Simulation summary

CuAu-ordered CuAlSe2 by LDA -> formation energy -0.5 eV atom⁻¹
monoclinic SnGeSi6 [Cm, no. 8] by r2SCAN -> formation energy 0.1 eV atom⁻¹
monoclinic Sc2InAlGa2N6 [Pm, no. 6] by r²SCAN+D3(BJ)-ATM (remark: doubtful) -> mh* (harmonic average over directions) 0.697 m_0
K2Na2ThS4 [C2/m] by r2SCAN -> average of the 4 shortest interatomic distances from the Na site 2.751 Å
NaCdAsO4 [I-4] by r2SCAN -> atomic volume 16 A^3/atom [observed: NaCdAsO4 (Pnma): volume = 13.66 Å³/atom (293 K, diffraction)]
tetragonal TiRuCN [I-4m2, no. 119] by SCAN -> formation energy -0.4 eV atom⁻¹
monoclinic AgBi2PO6 [P2/m, no. 10] by r2SCAN (remark: doubtful: the cell and its end members may not have kept one structure) -> ΔE_mix vs. P2/m AgBi3O6 and P2/m AgP3O6 406.3 meV/atom
LuScSe2 [P4/mmm] by PET-OMat-S (machine-learned potential) -> atomic volume 22 A^3/atom